Simulation summary

compound & symmetry & case & method & result & lab value \\
\hline
SnPb3Te4 & R3m & - & PET-OMat-S (machine-learned potential) & shear modulus (Hill average) 13.51 GPa; Young's modulus (Hill average) 35.20 GPa; elastic constant C11 54.04 GPa; elastic constant C12 19.21 GPa; elastic constant C13 23.23 GPa; elastic constant C33 33.62 GPa & - \\
C$_4$Si & R-3m, rhombohedral & - & GFN1-xTB (tight binding) & shear modulus (Hill average) 243.8 GPa; Young's modulus (Hill average) 588.7 GPa; elastic constant C11 649.5 GPa; elastic constant C12 125.3 GPa; elastic constant C13 166.2 GPa; elastic constant C33 830.7 GPa & - \\
ZrGe$_2$S$_2$O$_4$ & P1, triclinic & - & SevenNet-l3i5 (machine-learned potential) & shear modulus (Hill average) 21.35 GPa; Young's modulus (Hill average) 53.27 GPa; Poisson's ratio (Hill average) 0.248; longitudinal speed of sound in a polycrystal 4.175 km/s; transverse speed of sound in a polycrystal 2.418 km/s; elastic Debye temperature 302.5 K & - \\
PbS & Fm-3m, cubic & at the lattice parameters of PbSe & vdW-DF-cx & shear modulus (Hill average) 27.19 GPa; Young's modulus (Hill average) 65.68 GPa; elastic constant C11 91.89 GPa; elastic constant C12 10.23 GPa; elastic constant C44 20.60 GPa & unstrained PbS (Fm-3m): shear modulus = 34.3 GPa (treated as isotropic solid), Young's modulus = 70.2 GPa (300 K, ultrasonic pulse-echo), C12 = 29.8 GPa (300 K), C44 = 23 GPa (300 K); unstrained PbS (rock salt, Fm-3m): C11 = 127 GPa (300 K) \\
AlYN$_2$ & P4/mmm, tetragonal & - & rSCAN & shear modulus (Hill average) 144.7 GPa; Young's modulus (Hill average) 346.3 GPa; elastic constant C11 387.7 GPa; elastic constant C12 68.25 GPa; elastic constant C13 107.8 GPa & - \\
SiSn & F-43m, cubic & - & LAK & shear modulus (Hill average) 43.32 GPa; Young's modulus (Hill average) 105.0 GPa; elastic constant C11 103.2 GPa; elastic constant C12 39.39 GPa; elastic constant C44 53.17 GPa & - \\
ZrTiVSi3 & Amm2 & - & PET-OMat-S (machine-learned potential) & shear modulus (Hill average) 66.20 GPa; Young's modulus (Hill average) 169.8 GPa; Poisson's ratio (Hill average) 0.283; longitudinal speed of sound in a polycrystal 6.703 km/s; transverse speed of sound in a polycrystal 3.689 km/s; elastic Debye temperature 489.9 K & - \\
Ga$_3$P$_2$Sb & P3m1, trigonal & at the lattice parameters of Ga$_3$As$_2$Sb & DFT (PBEsol) & shear modulus (Hill average) 35.80 GPa; Young's modulus (Hill average) 85.57 GPa; elastic constant C11 95.43 GPa; elastic constant C12 25.92 GPa; elastic constant C13 16.55 GPa; elastic constant C33 112.2 GPa & - \\
wurtzite ZnTe & P63mc & - & DFT-LDA & shear modulus (Hill average) 20.98 GPa; Young's modulus (Hill average) 55.19 GPa; elastic constant C11 80.17 GPa; elastic constant C12 39.09 GPa; elastic constant C13 28.71 GPa & ZnTe (F-43m): shear modulus = 23.4 GPa, Young's modulus = 61.1 GPa \\
SnBr$_4$ & P-43m, cubic & - & rev-vdW-DF2 & shear modulus (Hill average) 4.01 GPa; Young's modulus (Hill average) 9.87 GPa; elastic constant C11 10.14 GPa; elastic constant C12 4.08 GPa; elastic constant C44 4.84 GPa & - \\
Co₂TiRuSi₈ & Pmm2, #25 & - & MACE-MPA-0 (machine-learned potential) & shear modulus (Hill average) 47.62 GPa; Young's modulus (Hill average) 129.4 GPa & - \\
B2 PdAl & Pm-3m & - & DFT (PBEsol) & shear modulus (Hill average) 55.84 GPa; Young's modulus (Hill average) 151.1 GPa; elastic constant C11 208.1 GPa; elastic constant C12 152.4 GPa; elastic constant C44 88.71 GPa; Poisson's ratio (Hill average) 0.353 & - \\
wurtzite CdSe & - & - & DFT (PBE) & shear modulus (Hill average) 14.68 GPa; Young's modulus (Hill average) 39.70 GPa; elastic constant C11 65.46 GPa; elastic constant C12 37.40 GPa; elastic constant C13 30.76 GPa & shear modulus = 15.3 GPa, Young's modulus = 50 GPa, C11 = 74.1 GPa, C12 = 45.16 GPa (hexagonal, single crystal, 298 K), C13 = 39.3 GPa (single crystal, 298 K) \\
SnGeSeTe & P4mm & - & PET-OMat-S (machine-learned potential) & shear modulus (Hill average) 13.73 GPa; Young's modulus (Hill average) 35.17 GPa; Poisson's ratio (Hill average) 0.281; longitudinal speed of sound in a polycrystal 2.822 km/s; transverse speed of sound in a polycrystal 1.558 km/s; elastic Debye temperature 167.8 K & - \\
Ti$_2$ScLuO$_7$ & C2/m, monoclinic & - & SevenNet-l3i5 (machine-learned potential) & shear modulus (Hill average) 44.22 GPa; Young's modulus (Hill average) 119.3 GPa; highest zone-centre vibration of the computed cell 856.8 cm⁻¹; energy relative to the C2 order -1.140 meV/atom; Poisson's ratio (Hill average) 0.348; longitudinal speed of sound in a polycrystal 6.397 km/s & - \\
Ge$_2$Sc$_2$Te$_5$ & Cm, monoclinic & - & MACE-MPA-0 (machine-learned potential) & shear modulus (Hill average) 19.06 GPa; Young's modulus (Hill average) 47.22 GPa & - \\